In the lab, Fe3Si (DO3 ordered, Fm-3m) shows an ordered moment of 1.35 μB (for Fe, polarized neutron diffraction). We ran DFT-PBE on Fe3Si (space group Pm-3n) and found that its density of states within about 0.2 eV of the Fermi level is 0.788 states/eV per atom, its spin polarisation near the Fermi level is -10.59 % and its largest spin moment on one atom is 2.199 μB.
We ran DFT-PBE on TaVSe5 (space group I4mm) (under 6 GPa) and found that its density of states within about 0.2 eV of the Fermi level is 0.578 states/eV per atom and its largest spin moment on one atom is 0.000 μB.
When TiP (space group P6_3/mmc) (with the lattice vectors of TiAs) is calculated with RPBE, the density of states within about 0.2 eV of the Fermi level is 0.489 states/eV per atom.
When NbWS3Te (space group P3m1) (ε_biax = -1% in the (0001) plane) is calculated with DFT (LDA), the density of states within about 0.2 eV of the Fermi level is 0.578 states/eV per atom.
When ZnTe (space group P6_3/mmc) is calculated with DFT-r2SCAN, the density of states within about 0.2 eV of the Fermi level is 0.230 states/eV per atom and the mean Fermi velocity is 5.519 10⁵ m/s.
When CaZn4Cu (space group Cmmm) (ε_biax = -0.75% in the (001) plane) is calculated with DFT-PBEsol, the density of states within about 0.2 eV of the Fermi level is 0.411 states/eV per atom and the mean in-plane stress, positive in tension is -1.168 GPa.
We ran DFT-r2SCAN on Ag2Cu3 (space group R-3m) and found that its density of states within about 0.2 eV of the Fermi level is 0.271 states/eV per atom.
We ran DFT-PBE on B2 NiAl (space group Pm-3m) (-0.75% biaxial strain in the (001) plane) and found that its density of states within about 0.2 eV of the Fermi level is 0.415 states/eV per atom and its mean Fermi velocity is 7.297 10⁵ m/s.